First-principles data

CGe6Si [No. 156] | r²SCAN+rVV10 | calculated band-gap energy: 0.00 eV
BiTiZn [No. 139], +5.4% shear, axes [110] and [001] | PBEsol+DMFT | maximum long-time d-shell magnetic moment in the paramagnetic phase: 0.347 μ_B | max. instantaneous d moment: 1.702 μ_B | quasiparticle mass enhancement 1/Z: 1.324
Hf2RhCu3 [P4mm], at 4 GPa | r²SCAN | D(E) averaged from about 0.2 eV below to about 0.2 eV above EF: 0.454 states/eV per atom
KLaS2 (potassium lanthanum sulfide) [No. 166], +3% axial strain along [1-100] at fixed cross-section | SOGGA | strain energy per atom: 6.214 meV per atom | uniaxial normal stress (compression negative): 2.411 GPa
As6Ga7Sb [No. 160] | GGA-PBEsol | lowest Γ-point phonon frequency excluding acoustic modes (imaginary reported as negative): 31.26 cm^-1 | average κL at room temperature: 20.32 W m-1 K-1 | lattice thermal conductivity perpendicular to the c axis at room temperature: 22.62 W m-1 K-1 | c-axis phonon thermal conductivity κph at room temperature: 15.71 W m-1 K-1 | mean κ_lat of the monoisotopic crystal at room temperature: 20.67 W m-1 K-1
CoFe2 [No. 139], under an applied pressure of 16 GPa | GGA-PBEsol | average volume per atom: 10.4 Å^3/atom
CaMg5As4 [P-3m1], -4.5% biaxial strain in the (10-10) plane | optB88-vdW | average volume per atom: 21.4 Å^3/atom
Sc2S3 (scandium(III) sulfide) [No. 12] | TM | average volume per atom: 20.9 Å^3/atom
MoCuAl [I4mm] | PET-OMAD-S (machine-learned potential) | B0: 168 GPa
CaO4Zn3 [No. 166] | LMBJ (remark: doubtful) | harmonic mean of the directional hole effective masses: 1.173 m0
GaH4InRb2 [No. 38] | GGA-PBEsol | electron band mass: 0.12 m0
BaO7SrV2 [No. 5] | r²SCAN | mean separation ⟨d⟩ between strontium and its 6 closest neighbors: 2.507 Å | mean separation ⟨d⟩ between barium and its 6 closest neighbors: 2.689 Å
InSTi2 [No. 160] | GGA-PBEsol | average volume per atom: 17.2 Å^3/atom
MgHfNi2 [Fm-3m] | r²SCAN | D(E) averaged from about 0.2 eV below to about 0.2 eV above EF: 0.635 states/eV per atom | mean Fermi velocity ⟨vF⟩: 5.374 10⁵ m/s
HfIn3N4 [Pm-3m], +1.6% biaxial strain in the (110) plane | GGA-PBEsol | D(E) averaged from about 0.2 eV below to about 0.2 eV above EF: 0.265 states/eV per atom | strain energy per atom: 5.336 meV per atom | half-trace of the in-plane stress tensor (compression negative): 4.180 GPa
AsS2Sb2 [No. 12], under an applied pressure of 2 GPa | r²SCAN+D3(BJ) | lowest Γ-point phonon frequency excluding acoustic modes (imaginary reported as negative): 35.13 cm^-1
CdSe2Zn [No. 186] | HSE | calculated band-gap energy: 1.71 eV [experiment: CdSe2Zn (alloy, F-43m): band gap = 2.1 eV (experimental value quoted from Adachi's 2009 compilation)]
CuMo2Rh [No. 139] | LDA | D(E) averaged from about 0.2 eV below to about 0.2 eV above EF: 1.108 states/eV per atom | mean Fermi velocity ⟨vF⟩: 3.389 10⁵ m/s
Au6Sb3Se2Te [No. 8] | N12 (remark: doubtful: it includes the strain energy of another functional's geometry) | energy of mixing ΔE_mix (reference states: Au2SbTe and Au2SbSe, both in space group R3m): 3.111 meV per atom
CdCl6PTl [No. 149] | GGA-PBEsol | ΘD (elastic): 145.5 K
F6PbPd [No. 148] | HSE12s+SOC (remark: doubtful: it relaxed to a cell whose proportions differ from the given one's by over 8%) | B0: 5 GPa
Mg2CdZnS4 [R3m] | r²SCAN | formation energy per atom: -1.19 eV/atom
In5PAs2Sb2 [C2/m], +6.75% shear strain between [001] and [010] | GGA-PBEsol | D(E) averaged from about 0.2 eV below to about 0.2 eV above EF: 0.481 states/eV per atom | strain energy per atom: 10.32 meV per atom | shearing stress (τ): 1.980 GPa
SSeTe2Zn4 [No. 8], -3% [010] uniaxial strain | Stillinger-Weber (force field) | lowest Γ-point phonon frequency excluding acoustic modes (imaginary reported as negative): 77.52 cm^-1